When tetragonal PrOCl (praseodymium oxychloride) [P4/nmm] is calculated with PBE0, the magnetic moment is 0.7 μB per atom.

When cubic RbBr (rubidium bromide) [F-43m] is calculated with MACE-MPA-0 (machine-learned potential), the volume is 58 Å³/atom. Experimentally, RbBr (Fm-3m) has a volume of 40.65 Å³/atom (diffraction).

We ran DFT (PBEsol) on MoPt2-type VNi₂ and found that its longest Ni–neighbour distance in the first coordination sphere is 2.521 Å.

When SrAl2PbO6 [P4/mmm] (at 1.5 GPa) is calculated with DFT (PBEsol), the volume is 11 Å³/atom.

When orthorhombic CoCu₂Ni intermetallic [Cmmm] is calculated with revPBE, the N(E) within ~0.2 eV of EF is 1.220 states/eV per atom, the Fermi velocity averaged over the Fermi surface is 2.406 10⁵ m/s, the spin polarisation in the vicinity of the Fermi level is -66.71 % and the maximum spin magnetic moment on a single atom is 1.715 Bohr magnetons.

We ran DFT (PBEsol) on hexagonal TaWCo₆ intermetallic [P-6m2] (remark: doubtful) and found that its volume is 11 Å³/atom.

We ran DFT (PBE) on a sheet of CNH6F (remark: doubtful) and found that its ionization potential is 7.6 eV.

We ran DFT (PBE) on trigonal ScIn₃O₆ (scandium indium oxide) [P-3m1] (-1.6% uniaxial strain parallel to [11-20]) and found that its unit-cell parameter a is 3.555 Å, its c-axis length is 12.59 Å, its density is 5.925 g cm⁻³, its mean nearest-neighbour (NN) spacing is 2.138 Å, its shortest O nearest-neighbour distance is 2.040 Å and its longest O–neighbour distance in the first coordination sphere is 2.303 Å.

When tetragonal RuNi₃CuAl₅ intermetallic [P4mm] (under +1.2% shear between [100] and [001]) is calculated with r2SCAN meta-GGA, the mean nearest-neighbour (NN) spacing is 2.500 Å, the shortest Al nearest-neighbour distance is 2.476 Å and the longest Al–neighbour distance in the first coordination sphere is 3.020 Å.

We ran MACE-MPA-0 (machine-learned potential) on hexagonal In₂B₂N₃As [P-6m2] (remark: doubtful: it includes the strain energy of another functional's geometry) and found that its ΔHf is 0.6 eV per atom.

When a two-dimensional (2D) nanosheet of TaWS₂Se₂ is calculated with DFT (PBEsol), the mean nearest-neighbour (NN) spacing is 2.456 Å, the thickness t measured between outermost atomic centres is 3.235 Å, the unit-cell parameter a is 3.295 Å, the b lattice parameter is 5.721 Å and the mean distance d_avg of the 6 nearest atoms from the Ta site is 2.506 Å.

When tetragonal Ti₆MgAlC₂ (titanium magnesium aluminum carbide) [P4/mmm] is calculated with DFT (PBE) (remark: doubtful: it includes the strain energy of another functional's geometry), the ΔHf is -0.5 eV per atom.

When HfSiO4 [I-4m2] is calculated with GLLB-SC, the calculated direct band gap is 6.856 eV.

We ran PBEsol+D3(BJ) on BaSrO2 [R-3m] (-4.5% biaxial strain in the (0001) plane, other dimensions held) and found that its static dielectric constant is 26.

When rhombohedral InAlSb₂ (indium aluminum antimonide) [R3m] (-1% uniaxial strain parallel to [0001]) is calculated with DFT (PBE), the unit-cell parameter a is 4.555 Å, the c-axis length is 22.05 Å, the density is 4.843 g cm⁻³, the mean nearest-neighbour (NN) spacing is 2.732 Å, the shortest In nearest-neighbour distance is 2.820 Å and the longest In–neighbour distance in the first coordination sphere is 2.853 Å.

We ran DFT-LDA on tetragonal In₃N₂Sb [I-4m2] and found that its N(E) within ~0.2 eV of EF is 0.282 states/eV per atom.

We ran DFT (PBE) on In3GaO6 [R3] (+1% biaxial strain in the (0001) plane) and found that its calculated band gap Eg is 1.0 eV.

When cubic CsInMoS₄ (cesium indium molybdenum sulfide) [F-43m] (constrained to the CsLiMoS₄ lattice) is calculated with DFT (PBEsol), the calculated band gap Eg is 0.0 eV.

We ran DFT (PBEsol) on rhombohedral Mg₃ScGaO₆ (magnesium scandium gallium oxide) [R3m] (under +0.75% shear between [1-100] and [0001]) and found that its directional harmonic mean hole mass ⟨1/mh*⟩⁻¹ is 1.211 m₀, its strain-induced change in total energy is 0.114 meV per atom and its shear stress component is 0.423 GPa.

We ran r2SCAN meta-GGA on orthorhombic Ru₂NiSi₆ (ruthenium nickel silicide) [Immm] and found that its N(E) within ~0.2 eV of EF is 0.310 states/eV per atom.

When tetragonal Sr₂HfNbO₆ (strontium hafnium niobium oxide) [P4/mmm] is calculated with DFT-LDA (remark: doubtful: it includes the strain energy of another functional's geometry), the ΔHf is -3.5 eV per atom.

We ran optB86b-vdW+U on HfSn2O6 [P-3m1] and found that its calculated band gap Eg is 1.5 eV.

We ran DFT (PBEsol) on a two-dimensional (2D) nanosheet of CdNi₂Br₆ (cadmium nickel bromide) (uniaxial strain of +2% in the sheet plane, transverse to the shortest primitive vector) and found that its electron affinity (EA) is 5.2 eV.

We ran r2SCAN meta-GGA on rhombohedral PbTiCSe [R3m] (remark: doubtful: it includes the strain energy of another functional's geometry) and found that its ΔHf is -0.1 eV per atom.